First-principles data

Calculations on Cu₃PS₂Se₂ (space group C2) (+4.5% shear strain between [100] and [010]) with DFT (PBEsol) yield a mean distance to the nearest neighbour of 2.204 Å, a shortest distance from Se to its first shell of neighbours of 2.272 Å and a longest distance from Se to its first shell of neighbours of 2.432 Å.
Calculations on SiSn (space group Cm) with SevenNet-0 (machine-learned potential) yield a formation energy of 0.1 eV per atom.
With HSEsol, we obtain for ScGaN₂ (space group P3m1) (+4.5% biaxial strain in the (11-20) plane) a theoretical band gap of 2.8 eV.
With r2SCAN meta-GGA, we obtain for NaGaTe2 (space group I4/mcm) a lowest optical phonon at the zone centre (negative if imaginary) of 62.67 cm⁻¹.
Calculations on WMo₃S₈ (space group Cm) (+0.5% uniaxial strain along [001]) with HSE03 yield a theoretical band gap of 1.2 eV.
Calculations on Ag₂PbSbI (space group P3m1) (on the lattice of Ag2PbAsI) with rev-vdW-DF2 (remark: without LO-TO splitting) yield a highest zone-center phonon of 166 cm⁻¹.
Calculations on rhombohedral BiFeO₃ (-1% uniaxial strain along [0001]) with PBE+U yield a largest spin moment on one atom of 4.122 μB. In the lab, unstrained BiFeO3 (rhombohedrally distorted perovskite, R3c) shows an ordered moment of 4.11 μB (single crystal, for Fe).
Calculations on Fe₁₃Sn₃ (space group Pm3̄m) with MACE-MPA-0 (machine-learned potential) yield a volume of 13 Å³ per atom.
Calculations on ZrCo4Al8 (space group I4/mmm) with SevenNet-0 (machine-learned potential) (remark: without LO-TO splitting) yield a highest zone-center phonon of 373 cm⁻¹.
Calculations on In3ScO6 (space group R3) (-2.25% biaxial strain in the (0001) plane) with DFT (PBE) yield a theoretical smallest direct gap of 2.443 eV.
Calculations on Co₃PdTe₄ (space group P2/m) (-3.6% biaxial strain in the (100) plane, other dimensions held) with MACE-MPA-0 (machine-learned potential) yield an energy relative to the unstrained cell of 39.88 meV/atom and a mean in-plane stress, positive in tension of -10.16 GPa.
Calculations on Ti₂WMoAl₁₂ (space group I4/mmm) (at 9 GPa) with DFT (PBEsol) yield a volume of 14 Å³ per atom.
Calculations on KLaPt2Sb2 (space group Pmm2) with vdW-DF-cx yield a density of states within about 0.2 eV of the Fermi level of 0.558 states/eV per atom.
With DFT (PBE), we obtain for Sr₂CaZr₃O₉ (space group P4/mmm) (at 4.5 GPa) an electron effective mass of 0.48 electron masses.
With HSE06@PBE, we obtain for a 2D sheet of WMoSeS₂Te (+1.6% uniaxial strain along a shortest lattice vector) a theoretical band gap of 2.0 eV.
Calculations on NaCl-type LaS (-1% biaxial strain in the (001) plane) with DFT (PBEsol) yield a density of states within about 0.2 eV of the Fermi level of 0.572 states/eV per atom and a mean Fermi velocity of 6.916 10⁵ m/s.
Calculations on Li₂TaPO₆ (space group R3̄) with PET-OMat-S (machine-learned potential) (remark: without LO-TO splitting) yield a highest zone-center phonon of 902 cm⁻¹.
With revTPSS, we obtain for LiNbNCl (space group P6̄m2) a density of states within about 0.2 eV of the Fermi level of 0.504 states/eV per atom.
With Stillinger-Weber (force field), we obtain for HgZn₂STe₂ (space group P3m1) (remark: without LO-TO splitting) a highest zone-center phonon of 405 cm⁻¹.
Calculations on Cd2V2O7 (space group Fd-3m) (on the lattice of Cd2Ta2O7) with TPSS yield a theoretical smallest direct gap of 1.498 eV.
Calculations on DyAlO₃ (space group R3̄c) with SevenNet-0 (machine-learned potential) yield a volume of 10 Å³ per atom.
Calculations on hcp Ni (space group P6₃/mmc) (+1.6% uniaxial strain along [1-100], other dimensions held) with MEAM (force field) yield a lowest optical phonon at the zone centre (negative if imaginary) of 155.6 cm⁻¹.
With rigid-ion Morse (force field), we obtain for Sn₃GeO₈ (space group Cmmm) an energy relative to the Immm order of -8.212 meV/atom.
With r2SCAN meta-GGA, we obtain for CoPdNiSi6 (space group Imm2) (-0.8% uniaxial strain along [010]) a longest distance from Ni to its first shell of neighbours of 2.345 Å and a mean transverse strain of 0.323 %.